Calculated properties

Task: estimate the HSE06 result for triclinic Cu$_2$TeCl$_2$ in P$\bar{1}$, #2.
Answer: computed minimum direct energy gap 0.55 eV and computed energy gap including spin-orbit interaction 0.47 eV

Q: What does HSE06 give for monoclinic Ir$_2$Sr$_3$O$_7$ in P2/c, #13?
A: The computed minimum direct energy gap is 1.33 eV.
Experiment gives Ir2Sr3O7 (I4/mmm) a smallest direct gap of 0.3 eV (single crystal, 10 K, optical conductivity from ab-plane reflectivity).